DFT results

ordered Cu2Zn0.5Cd0.5GeSSe3 (Cm, #8), at 3 GPa by hybrid DFT (HSE06) -> theoretical smallest direct gap 1.212 eV
Mg2Sb2O7 (C2/m, #12) by B3LYP -> theoretical smallest direct gap 4.331 eV
Ac2NOCl (P3m1, #156) by DD-RSH-CAM -> theoretical smallest direct gap 4.157 eV
α-cristobalite GeO2 (P41212) by hybrid DFT (HSE06) -> theoretical smallest direct gap 5.499 eV, modulus of rigidity (Hill average) 26.60 GPa, Young's modulus E in the Hill approximation 54.34 GPa, C11 47.02 GPa, C12 2.28 GPa, C13 7.39 GPa; vs observed: GeO2 (amorphous, vitreous): shear modulus = 18.1 GPa (298 K), Young's modulus = 43.3 GPa (298 K); GeO2 (rutile, P42/mnm): band gap = 4.68 eV (10 K, optical absorption)
CuLiRbAs (P21/m, #11), +3% biaxial strain in the (001) plane, other dimensions held by DFT (r2SCAN) -> theoretical smallest direct gap 1.053 eV
K2Fe2AlGaH12 (C2), +1.5% biaxial strain in the (001) plane by DFT (PBEsol) -> theoretical smallest direct gap 1.456 eV
ordered In0.5Al0.5Te (Cm, #8), -1.5% uniaxial strain along [100] by DFT (r2SCAN) -> theoretical smallest direct gap 0.847 eV
KNaBeGeCl6 (R3), -1% biaxial strain in the (0001) plane by DD-r²SCANH -> theoretical smallest direct gap 7.223 eV